First-principles data

crystal; space group; case; method; remark; result; measured
MgLu3O; Pm-3m; +3% biaxial strain in the (111) plane; HISS; -; minimum optical phonon frequency ω_min at the Γ point (imaginary modes negative) 96.98 1/cm; -
Mg2NbIn intermetallic; #123; -; PET-OMat-S (machine-learned potential); -; "elastic stiffness coefficient c44 71.13 GPa; ν (Hill average) 0.198; longitudinal acoustic velocity (polycrystalline average) 5.363 km s⁻¹; transverse acoustic velocity v_T in polycrystalline form 3.290 km s⁻¹; elastic-constant Debye temperature T_D 400.2 K"; -
strontium iron gold phosphide (Sr2FeAuP2); #187; -; MGGAC; not the ground state; total magnetic moment per atom 0.51 μB per atom; -
CaHP; #62; -; PBEsol; doubtful; "⟨ε_∞⟩ 8.348; long-wavelength index of refraction (isotropic average) 2.889"; -
BaScP; P4/nmm; -; r²SCAN+SOC; -; near-Fermi-level density of states (DOS, window half-width ≈ 0.4 eV) 0.865 states/eV per atom; -
CaLi2GeSe2S2; #42; -; AM05; -; formation energy -1.11 eV/atom; -
MgAgCu2 intermetallic; #139; -; EAM (force field); -; compression modulus 106 GPa; -
ordered MgS0.5Te0.5; #156; -3% [0001] uniaxial strain; r2SCAN; -; V/N 27.5 Å3/atom; -
HfRhBi intermetallic; #216; -; PBEsol; -; "reciprocal of the direction-averaged inverse hole effective mass 0.211 m_e; shear modulus (VRH average) 55.92 GPa; E_Hill 148.1 GPa; elastic stiffness coefficient c11 216.3 GPa; elastic stiffness coefficient c12 102.0 GPa"; -
CsNO3; R3m; -; LDA; doubtful: it includes the strain energy of another functional's geometry; formation energy -1.31 eV/atom; CsNO3 (P31): formation enthalpy = -1.049 eV/atom (298.15 K, National Bureau of Standards evaluation of thermochemical measurements)
LiHg2BSe4; I-4; +3% biaxial strain in the (001) plane, other dimensions held; HSE06; without LO-TO splitting; highest phonon wavenumber at q = 0 (without LO–TO splitting) 545 1/cm; -
Sr2MnZnO2Se2; Cm; -; r²SCANh; -; V/N 21.0 Å3/atom; -
Ca3GaO; Pm-3m; -; PBEsol; -; formation energy -1.43 eV/atom; -
CoCu3 intermetallic; #166; -; r2SCAN; -; "near-Fermi-level density of states (DOS, window half-width ≈ 0.2 eV) 0.454 states/eV per atom; mean carrier speed at the Fermi energy 5.737 10⁵ m/s; spin polarisation of the electronic states near the Fermi level -39.47 %; highest spin moment of any atom 1.944 μB"; -
TaMo3 intermetallic; #123; -; r2SCAN; -; formation energy -0.13 eV/atom; -
AuCdI3; C2/m; -; r²SCAN+D3(BJ); -; m_e* 0.21 m_e; -
ordered Ge0.25Si0.75; #10; -0.5% (010) biaxial strain; optB88-vdW; -; "E(ε) − E(0) 0.645 meV/atom; mean in-plane normal stress in the tension-positive convention -0.979 GPa"; -
Cu3Au-type InNi3; -; +2.4% [001] uniaxial strain; r2SCAN; -; total magnetic moment per atom 0.24 μB per atom; -
barium lead fluoride (Ba2PbF6); #71; -; SevenNet-l3i5+D3(BJ) (machine-learned potential); -; compression modulus 62 GPa; -
yttrium hafnium boride (YHfB4); #191; superlattice with 1/1 periodicity; r2SCAN; -; calculated energy band gap 0.00 eV; -
ScClIBr; C2; -; rev-vdW-DF2; -; formation energy -2.01 eV/atom; -
TaZrV2N4; Pmm2; -; HSE12s; -; near-Fermi-level density of states (DOS, window half-width ≈ 0.2 eV) 0.382 states/eV per atom; -
HfO2; Pmn21; -; TM; -; V/N 11.1 Å3/atom; HfO2 (P21/c): volume = 11.53 Å³/atom (diffraction)
sodium gallium tin oxide (NaGaSnO4); #82; fixed NaGaGeO4 cell; HSE06+BSE; -; "electron–hole binding energy of the lowest direct excitonic state 0.654 eV; E_opt (first bright exciton) 3.487 eV; n at 589 nm including e–h interaction 1.908"; -